orthorhombic Ta2NiSe5 / r²SCAN+rVV10 / average volume per atom 22.1 Å3/atom
N3 Y4 [R-3m, rhombohedral] / r²SCAN+D4 / ΔEf -1.72 eV per atom
Ba3PtZn2 [Pnma], neutral Pt vacancy, Pt-rich / r²SCAN / formation enthalpy 1.98 eV
Al2 Ir1 O6 [P42/mnm, tetragonal] / r²SCAN+rVV10 / total magnetic moment per atom 0.00 Bohr magnetons per atom
In6 Mo1 O12 [R-3, rhombohedral] / r²SCAN / ΔEf -1.88 eV per atom
monoclinic Nb6C5 (131) / r²SCAN (remark: on (131), with the saddle 0.07 eV below the gas) / r2SCAN activation energy for H2O dissociation from the gas phase 0.00 eV
Nb3 Nd2 Si4 (100) [P21/c, monoclinic] / r²SCAN / work function 3.92 eV
CuRuO4 [I41md], neutral O vacancy, O-rich / r²SCAN / formation enthalpy 1.03 eV
O32 Sn15 Zr1 [Fmmm, orthorhombic] / r²SCANh / ΔEf -1.98 eV per atom
Ge1 Si1 Zr3 [Cmmm, orthorhombic] / r²SCAN / total magnetic moment per atom 0.00 Bohr magnetons per atom
corundum-type Ga2O3 / r²SCAN+rVV10 / average volume per atom 9.6 Å3/atom; vs experimental value: Ga2O3 (C2/m): volume = 10.44 Å³/atom (273 K, diffraction)
Au2 Zr1 [I4/mmm, tetragonal] / r²SCAN+rVV10 / calculated density 14.50 g/cm^3 / ΔE vs. competing phases -36 meV/atom / crystal binding energy relative to isolated atoms 5.18 eV per atom / density of states at the Fermi energy 0.33 per eV per atom
Ca2 Ir1 Si1 (0001) [R3m, rhombohedral] / RPBE (remark: on (0001), nearest to Ca) / ΔE‡(H2O* dissociation, RPBE) 0.24 eV / RPBE transition-state energy for H2O dissociation -0.28 eV
karrooite (MgTi2O5) [Cmcm, orthorhombic] / HSE / theoretical E_gap 4.49 eV; vs experimental value: band gap = 3.4 eV (pseudobrookite)
Sb1 Sc7 Se5 [Cmcm, orthorhombic] / r²SCAN+rVV10 / average volume per atom 21.1 Å3/atom
Al3 Ir1 (21-30) [P63/mmc, hexagonal] / r²SCAN / work function 4.44 eV